NiPd (R-3m, rhombohedral), (10-10) surface, film thickness 3.8 Å | LDA | density of states within about 0.2 eV of the Fermi level 1.900 states/eV per atom | spin polarisation near the Fermi level -72.13 % | largest spin moment on one atom 0.927 μB
GaIn2P2As (Imm2, orthorhombic), (010) surface, film thickness 6.1 Å | HSE06@PBE | electron affinity 4.3 eV
C11b NbSi2, rhenium replacing niobium, 1 of 9 replaced | LDA | density of states within about 0.4 eV of the Fermi level 0.302 states/eV per atom
BiTeI (P3m1, trigonal), 2D form, 1L nanosheet | HSE06@PBE (remark: doubtful) | ionization energy 6.3 eV
TiAl2 (Cmmm) | PBEsol | lattice constant a 3.905 Å | lattice constant b 12.06 Å | lattice constant c 3.973 Å | density 3.614 g/cm³ | mean distance to the nearest neighbour 2.713 Å | shortest distance between two atoms 2.699 Å; vs experiment: a = 3.959, b = 12.094, c = 4.032 Å (diffraction, on the paper's own axes); TiAl2 (I41/amd): density 3.512 g/cm³ (X-ray density)
CrMnTe2 (P-3m1), (11-20) surface, 6.3 Å film | PBE | surface energy 0.5 J/m2
Al3Ga2InTe6, 2D form | r2SCAN (remark: doubtful) | ionization energy 5.3 eV
SiGe5N8 (Pm, monoclinic) | PBE+D3(BJ) (remark: doubtful: it includes the strain energy of another functional's geometry) | energy of mixing from Si3N4 and Ge3N4 in the P63/m structure 10.62 meV/atom
Al2NP (P3m1), Si substituting for Al (4-fold site), under -2% of biaxial strain in the (0001) plane (on the ordered crystal's own axes), 1 in 18 | PBEsol (remark: doubtful) | net spin moment of the cell 0.456 μB | largest spin moment on one atom 0.012 μB
NiAs-type TiS, (10-10) surface, film thickness 8.3 Å | PBE (remark: doubtful: it includes the strain energy of another functional's geometry) | surface energy 1.2 J/m2
Hf2SnGeO8 (I-4m2) | PBE (remark: doubtful) | hole mass (harmonic mean over directions) 1.668 m_e
Ga2NAs (P3m1, trigonal) | PBE | lattice constant a 3.628 Å | lattice constant c 6.104 Å | density 5.451 g/cm³ | mean distance to the nearest neighbour 2.118 Å | shortest distance between two atoms 1.971 Å